PBEsol run on Pb4Se2SnTe3 (Imm2), +4.5% equibiaxial strain in (010) finished: atomic volume = 33.7 Å³/atom
PET-OMat-S+D3(BJ) (machine-learned potential) run on CSe (Pnma) (remark: doubtful: it relaxed to a cell whose proportions differ from the given one's by over 8%) finished: atomic volume = 25.0 Å³/atom
r2SCAN+D3(BJ) run on silica (SiO2) (P-3m1) finished: atomic volume = 9.3 Å³/atom [experiment: SiO2 (P3221): volume = 12.56 Å³/atom (diffraction)]
PBEsol run on AlCo5 (P-62m) finished: atomic volume = 10.7 Å³/atom
MEAM (force field) run on Ni4Ti3 (R-3), at a pressure of 3 GPa finished: atomic volume = 12.9 Å³/atom [experiment: Ni4Ti3 (R-3) at ambient pressure: volume = 13.23 Å³/atom (diffraction)]
r2SCAN run on Al8PAs5Sb2 (R3m), -0.5% biaxial strain in the (11-20) plane finished: atomic volume = 24.0 Å³/atom
LDA run on AlBaCuS3 (Cmcm) finished: atomic volume = 19.1 Å³/atom
HSE06+D3 run on neon (Ne) (Fm-3m) (remark: doubtful: two programs disagree under rVV10) finished: atomic volume = 18.1 Å³/atom
r2SCAN run on NiPdPt2Zr4 (Pm) finished: atomic volume = 18.5 Å³/atom
PET-OMat-S (machine-learned potential) run on Co2Ni3Pd3 (Pm) finished: atomic volume = 12.6 Å³/atom
revTPSS run on lead zirconate (PbZrO3) (R-3c) finished: atomic volume = 14.1 Å³/atom [experiment: PbZrO3 (Pbam): volume = 14.27 Å³/atom (100 K, diffraction)]
r2SCAN+D3(BJ) run on AsGaSe2Te (R3m), at 8 GPa finished: atomic volume = 20.9 Å³/atom
PBEsol run on ordered InAs0.875Sb0.125 (R3), uniaxial [11-20] strain of +3% finished: atomic volume = 26.6 Å³/atom
PBEsol run on AlBaO6Ti2 (Cm) finished: atomic volume = 11.0 Å³/atom
PBEsol run on strontium hexafluorosilicate (SrSiF6) (R-3) finished: atomic volume = 17.1 Å³/atom
r2SCAN run on PtRh3V2 (Cmmm) finished: atomic volume = 13.7 Å³/atom
r2SCAN+D3(BJ) run on C4H8N2O2Se (P-1), at 3 GPa finished: atomic volume = 8.3 Å³/atom
PET-OMat-S (machine-learned potential) run on Ag3CuTi4Zr4 (Cm), +3% equibiaxial strain in (010) finished: atomic volume = 19.4 Å³/atom
PBEsol run on Ga2Mg3Pd4 (P-3m1), +2.4% equibiaxial strain in (0001) finished: atomic volume = 15.7 Å³/atom
r2SCAN run on Al2Ga3N6Y (C222) finished: atomic volume = 12.1 Å³/atom
PET-MAD-S 1.6 (machine-learned potential) run on vacancy-ordered double perovskite cesium titanium iodide finished: atomic volume = 43.0 Å³/atom
PBEsol run on MnP-type zirconium monotelluride (Pnma), at a pressure of 3 GPa finished: atomic volume = 23.1 Å³/atom [experiment: ZrTe (Pnma) at ambient pressure: volume = 24.20 Å³/atom (293 K, diffraction)]
HSE06+D3 run on Pt2S7Se3Sn3 (P3m1) finished: atomic volume = 22.3 Å³/atom
PET-OMat-S (machine-learned potential) run on Ag3Au3CuIn3 (P3m1) finished: atomic volume = 20.6 Å³/atom